According to LDA, Co4HfZrSi2Ge2 in Amm2 has an enthalpy of formation of -0.73 eV/atom.

At the r²SCAN level, M'-yttrium tantalate in P2/c (remark: doubtful: it includes the strain energy of another functional's geometry) shows an enthalpy of formation of -3.60 eV/atom. In experiments on it, the formation enthalpy is -2067 kJ/mol (M' monoclinic, powder, 298 K, oxide melt solution calorimetry with literature oxide enthalpies).

At the PBE level, Cs2Se3 in Cmc21 shows an enthalpy of formation of -0.84 eV/atom.

At the PBEsol level, K3NaTeSeO6 in P3 shows an enthalpy of formation of -1.53 eV/atom.

At the PBEsol level, Pd2PtCo3O6 in C2/m (remark: doubtful: it includes the strain energy of another functional's geometry) shows an enthalpy of formation of -0.92 eV/atom.

At the PBEsol level, Nb3SbO10 in Cm shows an enthalpy of formation of -2.30 eV/atom.

According to PBEsol, Sc3CuAu2Si3 in Amm2 has an enthalpy of formation of -0.81 eV/atom.

According to PBEsol, CsRbCl2 in P4/mmm has an enthalpy of formation of -2.00 eV/atom.

According to PET-OMat-S (machine-learned potential), TiAl2 in I41/amd has an enthalpy of formation of -0.44 eV/atom.

At the LDA level, zinc metastannate in C2/m shows an enthalpy of formation of -1.83 eV/atom.

At the SevenNet-0 (machine-learned potential) level, 1T-platinum diselenide (remark: doubtful: it includes the strain energy of another functional's geometry) shows an enthalpy of formation of -0.36 eV/atom.

At the LDA level, Ti2SiGe in Pmn21 (remark: doubtful: it includes the strain energy of another functional's geometry) shows an enthalpy of formation of -0.75 eV/atom.